- Cr₃B₄ (Immm, no. 71), uniaxial strain ε = -0.8% along [001]: DFT (PBEsol) volume per atom 8 Å3/atom; vs experiment: unstrained Cr3B4 (Immm): volume = 8.20 Å³/atom (diffraction)